Calculated properties

DFT-PBEsol gives GeSSe [I212121] a theoretical band gap of 1.6 eV.
HSEsol gives ordered Zr0.5Ti0.5RuN2 [Pmmm] a theoretical band gap of 0.0 eV.
DFT-PBEsol predicts that K2ThCu2S4 [C2/m] (+1.5% biaxial strain in the (100) plane, other dimensions held) has a theoretical band gap of 1.1 eV. Experiment gives unstrained K2ThCu2S4 (C2/m) a band gap of 2.17 eV (optical measurement).
mBEEF predicts that CaZnGa2Si [Imm2] has a theoretical band gap of 0.0 eV.
DFT-HSE06 gives CuIn4AlSe8 [P-42m] a theoretical band gap of 1.3 eV.
r²SCAN+D3(BJ)-ATM gives Rb2H2Te [C2/c] (-0.8% biaxial strain in the (100) plane) a theoretical band gap of 3.4 eV.
SCAN gives Na2BaP2 [I4/mmm] a theoretical band gap of 0.5 eV.
AM05 predicts that Pd2AgSn [Fm-3m] has a theoretical band gap of 0.0 eV.
DFT-HSE06 predicts that Sc2AlN3 [I4/mmm] (+2.25% uniaxial strain along [001], other dimensions held) has a theoretical band gap of 1.4 eV.
DFT-PBEsol predicts that cubic ZnSe (+1.5% uniaxial strain along [001]) has a theoretical band gap of 1.2 eV. Experiment gives unstrained ZnSe (cubic, F-43m) a band gap of 2.8 eV.
DFT-HSE06 predicts that ordered Rb0.5K0.5Sr0.75Ca0.25As [Fmm2] has a theoretical band gap of 1.5 eV.
DFT-r2SCAN predicts that ordered Cd0.75Hg0.25S0.25Te0.75 [P3m1] (-1.5% uniaxial strain along [11-20]) has a theoretical band gap of 0.2 eV.
HISS gives SmCu2Ge2 [I4/mmm] (remark: not the ground state) a theoretical band gap of 0.0 eV.
evGW0@r²SCAN gives BaScF5 [P4/mmm] (on the lattice of BaYF5) a theoretical band gap of 9.4 eV.
HISS gives MnCd3Se4 [P-42m] (on the lattice of MnHg3Se4) a theoretical band gap of 2.2 eV.
DFT-HSE06 predicts that PbAt2 [P63mc] (+2.4% uniaxial strain along [11-20]) has a theoretical band gap of 2.1 eV.
HISS+SOC gives CaLi2In [Fm-3m] (on the lattice of CaAu2In) a theoretical band gap of 0.0 eV.
DFT-r2SCAN predicts that MgAuPd2 [P4/mmm] has a theoretical band gap of 0.0 eV.
DFT-HSE06 predicts that Ba3SiO5 [P-43m] has a theoretical band gap of 4.4 eV.
MGGAC gives ordered Mg0.25Zn0.75O [I4/mmm] a theoretical band gap of 2.2 eV. When Mg0.25Zn0.75O (alloy, wurtzite, P63mc) is measured, the band gap is 3.8 eV (film, 300 K, optical absorption).
vdW-DF2 gives Ru2RhNiAl4 [Pmm2] (-2% uniaxial strain along [100]) a theoretical band gap of 0.0 eV.
DFT-HSE06 gives ordered Ga0.5Al0.5As0.5Sb0.5 [R3m] (+3% shear strain between [11-20] and [0001]) a theoretical band gap of 0.5 eV.
DFT-HSE06 predicts that HgCN2 [P21/c] has a theoretical band gap of 3.2 eV.
DFT-HSE06 gives Mg2SnPbS2Se2 [Cm] (+2% uniaxial strain along [001]) a theoretical band gap of 1.6 eV.